Calculated properties

Within r2SCAN meta-GGA, Lu5Sn3 (space group P6_3/mcm, #193) is found to have a C44 of 48.62 GPa, a Hill-averaged Poisson ratio of 0.211, a longitudinal sound velocity v_l (polycrystalline) of 3.820 km/s, a S-wave velocity of the polycrystalline material of 2.311 km/s and a Debye temperature (elastic) of 256.2 K. Ca2Hg3Ge (space group R-3m, #166) (+3% uniaxial deformation along [11-20]) was studied in DFT (PBEsol), where its average volume per atom equals 23.9 A^3/atom. Within r2SCAN meta-GGA, Lu (space group P63/mmc) (-2.25% uniaxial strain along [0001]) is found to have an average volume per atom of 28.7 A^3/atom. As measured, unstrained Lu (P63/mmc) has a volume of 29.50 Å³/atom (diffraction). Ga5AlAs6 (space group Cm, #8) was studied in PBE+D3, where its average electron effective mass equals 0.03 m_e. LiOH (space group P4/nmm, #129) (-1.5% uniaxial deformation along [100]) was studied in PBE+D3(BJ), where its average volume per atom equals 8.3 A^3/atom. Experimentally, unstrained LiOH (P4/nmm) has a volume of 9.08 Å³/atom (diffraction). ordered W0.75Mo0.25O3 (space group Pmm2, #25) was studied in DFT (PBE) (remark: doubtful: it includes the strain energy of another functional's geometry), where its enthalpy of formation equals -2.12 eV per atom. AuInS2 (space group P3m1, #156) was studied in DFT (PBE), where its electronic density of states near the Fermi level (within about 0.2 eV) equals 0.183 states/eV per atom and its average Fermi velocity equals 3.902 10⁵ m/s. Within MACE-MPA-0 (machine-learned potential), ZrTa2TiSi4 (space group Pmm2) is found to have an average volume per atom of 16.0 A^3/atom. ZnSn3O4 (space group P4mm, #99) was studied in rev-vdW-DF2, where its average electron effective mass equals 0.57 m_e. GeSi13 (space group R3, #146) was studied in DFT (PBEsol), where its static dielectric constant ε_0 equals 13.6. Within GFN1-xTB (tight binding), InAlPAs (space group P3m1, #156) ((0001)-plane biaxial strain: -1%) is found to have a wavenumber of the lowest-lying optical phonon at the Brillouin zone centre (negative if imaginary) of 11.86 cm^-1. CrVBi2 (space group P-3m1, #164) was studied in PET-OMat-S (machine-learned potential), where its C44 equals 61.83 GPa, its Hill-averaged Poisson ratio equals 0.311, its longitudinal sound velocity v_l (polycrystalline) equals 3.471 km/s, its S-wave velocity of the polycrystalline material equals 1.819 km/s and its Debye temperature (elastic) equals 212.8 K.